Calculated properties

DFT (PBEsol) run on Ir₂Sr (Fd3̄m), +3% biaxial strain parallel to (001) finished: density = 13.68 g/cm3, ⟨dNN⟩ = 2.835 angstrom, shortest Ir–X distance (X in the first shell) = 2.701 angstrom, longest Ir–neighbour distance in the first coordination sphere = 2.782 angstrom, perpendicular strain ε⊥ along the (001) normal = -3.121 %
DFT (PBEsol) run on CaF2 (Fm-3m), -3% biaxial strain in the (001) plane finished: density = 3.389 g/cm3, ⟨dNN⟩ = 2.317 angstrom, shortest F–X distance (X in the first shell) = 2.317 angstrom, longest F–neighbour distance in the first coordination sphere = 2.317 angstrom, perpendicular strain ε⊥ along the (001) normal = 1.849 % [observed: unstrained CaF2 (Fm-3m): density = 3.18 g/cm³ (natural)]
DFT (PBEsol) run on CsCl-type CdLu (Pm3̄m) finished: density = 10.13 g/cm3, ⟨dNN⟩ = 3.128 angstrom, unit cell dimension a = 3.612 angstrom, ⟨d⟩ from the Cd site to its 8 NNs = 3.128 angstrom [observed: a = 3.64 Å (CsCl type, 298 K)]
DFT (PBEsol) run on ZnSe, +1.5% biaxial strain parallel to (001) finished: density = 5.289 g/cm3, ⟨dNN⟩ = 2.451 angstrom, shortest Se–X distance (X in the first shell) = 2.451 angstrom, longest Se–neighbour distance in the first coordination sphere = 2.451 angstrom, perpendicular strain ε⊥ along the (001) normal = -1.815 % [observed: unstrained ZnSe (F-43m): density = 5.27 g/cm³ (300 K)]
DFT (PBEsol) run on cubic LaH₂, +1% biaxial strain parallel to (001) finished: density = 5.299 g/cm3, ⟨dNN⟩ = 2.430 angstrom, shortest La–X distance (X in the first shell) = 2.430 angstrom, longest La–neighbour distance in the first coordination sphere = 2.430 angstrom, perpendicular strain ε⊥ along the (001) normal = -1.138 % [observed: unstrained LaH2 (fcc, Fm-3m): density = 5.14 g/cm³]
DFT (PBEsol) run on LiBa₃ (Fm3̄m) finished: density = 3.606 g/cm3, ⟨dNN⟩ = 3.972 angstrom, unit cell dimension a = 9.172 angstrom, average distance d_avg from Ba to the 8 nearest atoms = 3.972 angstrom, average distance d_avg from Li to the 8 nearest atoms = 3.972 angstrom
DFT (PBEsol) run on MoRu2Al (Fm-3m) finished: density = 9.727 g/cm3, ⟨dNN⟩ = 2.622 angstrom, unit cell dimension a = 6.055 angstrom, ⟨d⟩ from the Mo site to its 8 NNs = 2.622 angstrom
DFT (PBEsol) run on damiaoite (In₂Pt) finished: density = 10.89 g/cm3, ⟨dNN⟩ = 2.760 angstrom, unit cell dimension a = 6.374 angstrom, ⟨d⟩ from the In site to its 4 NNs = 2.760 angstrom [observed: density = 10.94 g/cm³ (damiaoite, given as specific gravity), a = 6.366 Å (cubic)]
DFT (PBEsol) run on cubic ZnS, +0.8% biaxial strain parallel to (001) finished: density = 4.199 g/cm3, ⟨dNN⟩ = 2.322 angstrom, shortest Zn–X distance (X in the first shell) = 2.322 angstrom, longest Zn–neighbour distance in the first coordination sphere = 2.322 angstrom [observed: unstrained ZnS (cubic, F-43m): density = 4.079 g/cm³ (single crystal, 302 K)]
DFT (PBEsol) run on β-CuPd, +1% [110] uniaxial strain finished: density = 10.83 g/cm3, ⟨dNN⟩ = 2.562 angstrom, shortest Cu–X distance (X in the first shell) = 2.562 angstrom, longest Cu–neighbour distance in the first coordination sphere = 2.573 angstrom, mean ε_trans = -0.369 %
DFT (PBEsol) run on C15 Pt2La (Fd-3m) finished: density = 15.14 g/cm3, ⟨dNN⟩ = 2.895 angstrom, unit cell dimension a = 7.744 angstrom, ⟨d⟩ from the Pt site to its 6 NNs = 2.738 angstrom [observed: a = 7.781 Å (diffraction)]
DFT (PBEsol) run on AuTa (Pm3̄m) finished: density = 18.03 g/cm3, ⟨dNN⟩ = 2.827 angstrom, average distance d_avg from Ta to the 8 nearest atoms = 2.827 angstrom, average distance d_avg from Au to the 8 nearest atoms = 2.827 angstrom
DFT (PBEsol) run on LiAlTe2 (I-42d) finished: density = 4.064 g/cm3, ⟨dNN⟩ = 2.653 angstrom, unit cell dimension a = 6.341 angstrom, c-axis lattice parameter = 11.75 angstrom, ⟨d⟩ from the Li site to its 4 NNs = 2.739 angstrom [observed: a = 6.351, c = 11.691 Å]
DFT (PBEsol) run on Mo₂WTa (Cmm2) finished: density = 14.52 g/cm3, ⟨dNN⟩ = 2.708 angstrom, unit cell dimension a = 3.165 angstrom, lattice parameter b = 4.504 angstrom, c-axis lattice parameter = 8.933 angstrom, ⟨d⟩ from the W site to its 14 NNs = 2.931 angstrom
DFT (PBEsol) run on LiNaBr₂ (P4/mmm) finished: density = 3.388 g/cm3, ⟨dNN⟩ = 2.853 angstrom, average distance d_avg from Na to the 6 nearest atoms = 2.854 angstrom, average distance d_avg from Li to the 6 nearest atoms = 2.854 angstrom
DFT (PBEsol) run on W4Ti (R-3m) finished: density = 16.72 g/cm3, ⟨dNN⟩ = 2.705 angstrom, unit cell dimension a = 4.436 angstrom, c-axis lattice parameter = 13.69 angstrom, ⟨d⟩ from the Ti site to its 8 NNs = 2.739 angstrom
r2SCAN meta-GGA run on Zn₃Mg (P6₃/mmc) finished: density = 5.889 g/cm3, ⟨dNN⟩ = 2.713 angstrom, unit cell dimension a = 5.749 angstrom, c-axis lattice parameter = 4.343 angstrom, average distance d_avg from Zn to the 12 nearest atoms = 2.797 angstrom, average distance d_avg from Mg to the 12 nearest atoms = 2.825 angstrom
DFT (PBEsol) run on BeCdSSe (R3m) finished: density = 4.668 g/cm3, ⟨dNN⟩ = 2.228 angstrom, unit cell dimension a = 3.858 angstrom, c-axis lattice parameter = 19.25 angstrom, ⟨d⟩ from the Be site to its 4 NNs = 2.259 angstrom
DFT (PBEsol) run on Nb₂VC (P6₃/mmc) (remark: not the ground state) finished: density = 7.427 g/cm3, ⟨dNN⟩ = 2.331 angstrom, unit cell dimension a = 3.065 angstrom, c-axis lattice parameter = 13.68 angstrom, ⟨d⟩ from the V site to its 12 NNs = 2.922 angstrom
DFT (PBEsol) run on Li2CuAs (P63/mmc) finished: density = 4.339 g/cm3, ⟨dNN⟩ = 2.493 angstrom, unit cell dimension a = 4.130 angstrom, c-axis lattice parameter = 7.893 angstrom, ⟨d⟩ from the As site to its 11 NNs = 2.613 angstrom
r2SCAN meta-GGA run on ScC₂ (P6/mmm) finished: density = 4.532 g/cm3, ⟨dNN⟩ = 1.894 angstrom, unit cell dimension a = 2.768 angstrom, c-axis lattice parameter = 3.810 angstrom, ⟨d⟩ from the C site to its 3 NNs = 1.598 angstrom
DFT (PBEsol) run on ZnTe, +1% biaxial strain parallel to (001) finished: density = 5.700 g/cm3, ⟨dNN⟩ = 2.633 angstrom, shortest Te–X distance (X in the first shell) = 2.633 angstrom, longest Te–neighbour distance in the first coordination sphere = 2.633 angstrom [observed: unstrained ZnTe (zincblende, F-43m): density = 5.65 g/cm³ (300 K)]
DFT (PBEsol) run on MoSiAs (P4/nmm) finished: density = 7.295 g/cm3, ⟨dNN⟩ = 2.548 angstrom, unit cell dimension a = 3.439 angstrom, c-axis lattice parameter = 7.657 angstrom, ⟨d⟩ from the Mo site to its 9 NNs = 2.629 angstrom
r2SCAN meta-GGA run on HgCd₂La₃ (P3̄m1) finished: density = 7.754 g/cm3, ⟨dNN⟩ = 3.358 angstrom, unit cell dimension a = 5.544 angstrom, c-axis lattice parameter = 6.774 angstrom, average distance d_avg from Cd to the 8 nearest atoms = 3.402 angstrom, average distance d_avg from Hg to the 8 nearest atoms = 3.377 angstrom